Simulation summary

According to PBEsol, ζ-Zn13Fe has a volume of 14 Å³ per atom. In the lab, it shows a volume of 14.66 Å³/atom (293 K, diffraction).

According to BEEF-vdW, Mg2Si (Pnma) (ε_[001] = -1.6%, uniaxial) has a volume of 19 Å³ per atom. In experiments on unstrained Mg2Si (Fm-3m), the volume is 21.34 Å³/atom (diffraction).

According to r2SCAN, Ir3Co3Cr2 (Fmmm) (remark: doubtful) has a volume of 13 Å³ per atom.

According to r2SCAN+SOC, Pt7Al (Fm-3m) (+1% uniaxial strain along [111]) has a volume of 15 Å³ per atom.

At the r2SCAN level, SnNb3Ge5 (C2) shows a volume of 17 Å³ per atom.

According to PBEsol, MnIrZn4 (Immm) (remark: not the ground state) has a volume of 13 Å³ per atom.

According to LDA, Al3B3N5P (Cm) has a volume of 12 Å³ per atom.

At the PBEsol level, Sr2CN2Cl2 (P-3m1) shows a volume of 23 Å³ per atom. In the lab, Sr2CN2Cl2 (C2/m) shows a volume of 20.98 Å³/atom (diffraction).